Simulation summary

Compound & Space group & Case & Method & Remark & Result & experimental value \\
\hline
InTlF$_{6}$ & P3, No. 143 & - & PBEsol & doubtful & direction-averaged hole mass m$_{h}$ (harmonic mean) 2.388 m0 & - \\
Ti$_{4}$MnCo & Cmmm, No. 65 & - & r²SCAN & - & Debye characteristic temperature from elastic data 457.5 K & - \\
SrAuSe$_{2}$ & C2/m, No. 12 & - & HSE06 & - & computed smallest direct gap 1.539 eV & - \\
BaBi$_{2}$ & C2/m, No. 12 & - & MACE-MPA-0 (machine-learned potential) & - & energy difference ΔE with respect to the P21/m phase 56.23 meV atom⁻¹ & - \\
HfZrSi$_{2}$C$_{4}$ & P3m1, No. 156 & - & PBEsol & - & enthalpy of formation -0.07 eV/atom & - \\
C$_{3}$H$_{12}$GaN & R3m, No. 160 & - & BEEF-vdW & - & volume 10.5 Å^3/atom & volume 9.78 Å³/atom (150 K, diffraction) \\
GaB$_{5}$P$_{6}$ & P3m1, No. 156 & - & SevenNet-l3i5 (machine-learned potential) & - & c$_{44}$ 53.66 GPa; ν (Hill average) 0.301; hardness (Vickers, empirical estimate) 9.243 GPa; polycrystalline P-wave velocity 8.012 km/s; polycrystalline transverse sound velocity 4.274 km/s; Debye characteristic temperature from elastic data 607.9 K & - \\
BiTaS$_{4}$ & P2/m, No. 10 & - & LDA & - & enthalpy of formation -0.74 eV/atom & - \\
SnGeC4 & P3m1 & - & r²SCAN & - & volume 11.1 Å^3/atom & - \\
Ba$_{2}$MnNiAs$_{2}$N & P1, No. 1 & parallel spins & HSE06 & - & magnetization M 0.29 μB/atom & - \\
Hf2Ni4ZnAl & P-3m1 & - & r²SCAN-L & - & enthalpy of formation -0.54 eV/atom & - \\
CsGeO$_{6}$Cl & P312, No. 149 & uniaxially strained by -1.6% along [11$\bar{2}$0] & r²SCAN0 & - & computed bandgap 5.34 eV & - \\
BiSb$_{5}$Te$_{9}$ & P3m1, No. 156 & - & BEEF-vdW & doubtful: the gap is so narrow that the bands may be inverted & direction-averaged hole mass m$_{h}$ (harmonic mean) 0.169 m0 & - \\
PbSn$_{4}$HgSe$_{6}$ & P2/m, No. 10 & - & r²SCAN & - & enthalpy of formation -0.40 eV/atom & - \\
Hf$_{2}$Mn$_{3}$Co & R$\bar{3}$m, No. 166 & - & PET-OMat-S (machine-learned potential) & - & softest optical mode frequency at q = 0 (negative if unstable) 116.9 cm^-1 & - \\
VTe & Cmcm, No. 63 & - & PBEsol & - & volume 20.7 Å^3/atom & VTe (P63/mmc): volume 20.61 Å³/atom (diffraction) \\